Simulation summary

## LaCu5 (F-43m)
r²SCAN+SOC results
average DOS within approximately ±0.2 eV of the Fermi level: 0.488 states/eV per atom

## tetragonal Ga₈P₂As₄BiSb (I4̄2m)
hybrid DFT (HSE06) results
theoretical band gap: 0.78 eV

## monoclinic B₂SbAs (Cm), [100] axis strained uniaxially by +3%
DFT (r2SCAN) results
electron effective mass: 0.29 m₀

## tetragonal CuIrTi₆ (I4/mmm)
rVV10 results
average DOS within approximately ±0.2 eV of the Fermi level: 0.993 states/eV per atom

## tetragonal Ti₃Hf₂CN₄ (I4mm), -1% (110) biaxial strain
CHGNet 0.3.0 (machine-learned potential) results
strain energy per atom: 2.345 meV/atom
average in-plane stress (σ_xx + σ_yy)/2 (tensile > 0): -3.526 GPa

## tetragonal CdCa₂H₆ (I4/mmm)
WC results
average DOS within approximately ±0.2 eV of the Fermi level: 0.022 states/eV per atom

## 4H-zinc sulfide, -0.5% (112̄0) biaxial strain
GW (G0W0 from r²SCAN) results
theoretical direct band gap: 3.547 eV
median optical transition energy: 7.698 eV
measured: unstrained ZnS (4H, P63mc): band gap = 3.85 eV

## CsVAs2Se7 (C2)
DFT (PBEsol) results
mean atomic volume: 29.1 Å^3/atom

## Bi4SeSTe4 (C2/m), C2/m order with 67% unlike pairs
rev-vdW-DF2 results
theoretical band gap: 0.39 eV

## Rh2CoPb (I4/mmm)
vdW-DF2 results
average DOS within approximately ±0.2 eV of the Fermi level: 0.932 states/eV per atom
average band velocity magnitude at E_F: 2.974 10⁵ m/s
spin polarisation of the electronic states near the Fermi level: -38.32 %
highest spin moment of any atom: 1.776 μB

## CoAsS (P21/c)
PET-OMat-S (machine-learned potential) results
ΔH_f: -0.44 eV per atom

## AgNaAl2Te4 (I-4)
AM05 results
electron effective mass: 0.16 m₀

## AlAsSiS (P3m1)
LAK results
lowest photon energy hν with α ≥ 10 μm⁻¹: 3.207 eV
power reflection coefficient at 589 nm: 23.53 %
n at 589 nm: 2.884
k (589 nm): 0.000
n at 193 nm: 2.421
k (193 nm): 1.823

## cubic NbPbBaNaO₆ (F4̄3m)
DFT (PBEsol) results
electron effective mass: 0.29 m₀

## Y2MnFe3Ge4 (C222)
DFT (PBEsol) results
lattice parameter a: 5.524 Å
lattice constant b: 10.32 Å
unit cell dimension c: 5.497 Å
D_calc: 7.317 g/cc
mean nearest-neighbor separation: 2.471 Å

## orthorhombic PtAg₉ (Pmmm)
DFT-LDA results
remark: doubtful: the k-mesh, or the interpolation on it, may be too coarse
average DOS within approximately ±0.2 eV of the Fermi level: 0.320 states/eV per atom

## monoclinic C₂As₂F₁₂N₂Te₄ (P2₁/c), 2 GPa
rev-vdW-DF2 results
remark: doubtful
harmonic average of the effective mass of holes over crystal directions: 2.691 m₀

## ZnGa2SnO6 (R3)
DSH results
theoretical band gap: 4.79 eV

## monoclinic Y₈Te₃ (C2/m), +1% (100) biaxial strain
DFT (r2SCAN) results
lattice parameter a: 31.33 Å
lattice constant b: 4.137 Å
unit cell dimension c: 24.71 Å
D_calc: 5.423 g/cc
mean nearest-neighbor separation: 3.170 Å
shortest Y–neighbor distance in the first coordination shell: 3.114 Å
measured: Y8Te3 (C2/m): a = 31.153, b = 4.07, c = 24.375 Å (296 K, Guinier X-ray powder diffraction, on the paper's own axes)

## monoclinic NiK₄O₄ (C2/m), at the lattice parameters of Rb₄NiO₄
hybrid DFT (HSE06) results
magnetization M: 0.22 μ_B/atom

## monoclinic Se₂I (C2/m)
rev-vdW-DF2 results
bulk modulus B: 21 GPa

## hexagonal Sn₃AuPd₅ (P6₃/mcm)
hybrid DFT (HSE06) results
bulk modulus B: 148 GPa

## orthorhombic CuNCO (Cmcm)
evGW0@r²SCAN results
theoretical band gap: 3.24 eV

## monoclinic NbCuO₃ (P2₁/c), -2% (001) biaxial strain
DFT (r2SCAN) results
lattice parameter a: 5.529 Å
lattice constant b: 5.023 Å
unit cell dimension c: 7.893 Å
D_calc: 6.220 g/cc
mean nearest-neighbor separation: 1.909 Å
shortest O–neighbor distance in the first coordination shell: 1.862 Å

## tetragonal Ge₂Mg₂STe₃ (P4/mmm)
hybrid DFT (HSE06) results
theoretical direct band gap: 0.238 eV

## rhombohedral ZrY₂CaO₆ (R3)
DFT (PBEsol) results
mean atomic volume: 13.8 Å^3/atom

## tetragonal TaSbRh₆ (P4/mmm), [110] axis strained uniaxially by -3.6%
MACE-MPA-0 (machine-learned potential) results
mean atomic volume: 14.8 Å^3/atom

## tetragonal Co₄MoHf₅ (P4/mmm)
DFT (PBEsol) results
average DOS within approximately ±0.2 eV of the Fermi level: 0.916 states/eV per atom
spin polarisation of the electronic states near the Fermi level: 1.29 %
highest spin moment of any atom: 0.643 μB

## trigonal NbZrSe₂Te₂ (P3̄m1)
rev-vdW-DF2 results
frequency of the lowest Γ-point optical mode (negative values denote imaginary frequencies): 26.88 cm⁻¹

## cubic AgPt (Pm3̄m)
DFT (r2SCAN) results
D_calc: 15.45 g/cc
mean nearest-neighbor separation: 2.765 Å
lattice parameter a: 3.193 Å
⟨d_NN⟩ (Ag site, 8-fold coordination): 2.765 Å

## orthorhombic VCa₃N₃ (Cmcm)
hybrid DFT (HSE06) results
theoretical band gap: 1.91 eV

## Ti3Pt3Ge2Si (Imm2), +1.6% biaxial strain in the (001) plane
MACE-MPA-0 (machine-learned potential) results
mean atomic volume: 17.9 Å^3/atom